DFT results

pyrochlore Y₂Mn₂O₇, +0.75% biaxial strain in the (001) plane
functional: SevenNet-l3i5 (machine-learned potential)
mean atomic volume: 11.7 Å³/atom
measured: unstrained Y2Mn2O7 (Fd-3m): volume 11.06 Å³/atom (298 K, diffraction)

trigonal Ga₅AlP₄As₂ (space group P3m1, trigonal), +1.6% uniaxial strain along [11-20]
functional: GFN1-xTB (tight binding)
mean atomic volume: 24.0 Å³/atom

HfZrS4 (space group P-4m2)
functional: WC
mean atomic volume: 20.0 Å³/atom

cubic CuCr₄AlTe₈ (space group F-43m, cubic), -1.2% uniaxial strain along [110]
functional: MACE-MPA-0 (machine-learned potential)
mean atomic volume: 26.4 Å³/atom

orthorhombic SnGe₂SiO₈ (space group Cmm2, orthorhombic)
functional: LDA
mean atomic volume: 9.4 Å³/atom

trigonal CaAl₂Si₂ (space group P-3m1, trigonal), +2% biaxial strain in the (0001) plane
functional: PBEsol
mean atomic volume: 21.2 Å³/atom
measured: unstrained CaAl2Si2 (P-3m1): volume 21.11 Å³/atom (diffraction)

Ruddlesden–Popper Li₂SrNb₂O₇ (space group I4/mmm, tetragonal)
functional: PBE
mean atomic volume: 12.1 Å³/atom
measured: volume 11.76 Å³/atom (diffraction)

hexagonal YTe (space group P-6m2, hexagonal)
functional: MACE-MPA-0 (machine-learned potential)
mean atomic volume: 29.3 Å³/atom
measured: YTe (Fm-3m): volume 28.30 Å³/atom (diffraction)

orthorhombic PtPdSi₂ (space group Pmn2₁, orthorhombic)
functional: PET-MAD-S 1.6 (machine-learned potential)
mean atomic volume: 14.9 Å³/atom

monoclinic WMoTe₄ (space group Pm, monoclinic)
functional: rVV10
mean atomic volume: 27.1 Å³/atom

tetragonal HgZnSiTe₄ (space group I-4, tetragonal)
functional: PET-OMAD-S (machine-learned potential)
mean atomic volume: 31.3 Å³/atom

Ge2Si (space group C2/m), +0.5% biaxial strain in the (001) plane
functional: PBEsol
mean atomic volume: 22.1 Å³/atom

HfZr3O8 (space group Pmm2)
functional: PBEsol
mean atomic volume: 11.0 Å³/atom

Hf3ZrO8 (space group Amm2), +2% uniaxial strain along [001]
functional: PBEsol
mean atomic volume: 11.1 Å³/atom

hexagonal YTiO₃ (space group P6₃/mmc, hexagonal)
functional: MACE-MPA-0 (machine-learned potential)
mean atomic volume: 12.9 Å³/atom
measured: YTiO3 (Pnma): volume 11.55 Å³/atom (293 K, diffraction)

KAgBr2 (space group P-3m1)
functional: PBEsol
mean atomic volume: 28.0 Å³/atom

hexagonal Lu₂Fe₉Ni₃Sb₇ (space group P-6, hexagonal)
functional: PBE
mean atomic volume: 16.9 Å³/atom

cubic HfSiO₄ (space group F-43m, cubic)
functional: PBEsol
mean atomic volume: 23.4 Å³/atom
measured: HfSiO4 (I41/amd): volume 10.73 Å³/atom (diffraction)

rhombohedral Hg₂STe (space group R3m, rhombohedral)
functional: Stillinger-Weber (force field)
mean atomic volume: 29.0 Å³/atom

alpha-LiFeO2-type LiInO₂, -2% uniaxial strain along [001]
functional: PBEsol
mean atomic volume: 10.8 Å³/atom

monoclinic W₄S₅Se₃ (space group Pm, monoclinic), Pm order with 25% unlike pairs
functional: MACE-MPA-0+D3(BJ) (machine-learned potential)
mean atomic volume: 18.7 Å³/atom

rhombohedral Sn₄GeS₃Te₂ (space group R3m, rhombohedral), +0.5% biaxial strain in the (0001) plane
functional: PBE
mean atomic volume: 27.3 Å³/atom

Tm9Mn6CoIn14 (space group Fm-3m)
functional: PBE
mean atomic volume: 23.1 Å³/atom

orthorhombic ZrTiO₄ (space group Pmma, orthorhombic), -1.5% biaxial strain in the (001) plane
functional: PET-MAD-S 1.6 (machine-learned potential)
mean atomic volume: 12.7 Å³/atom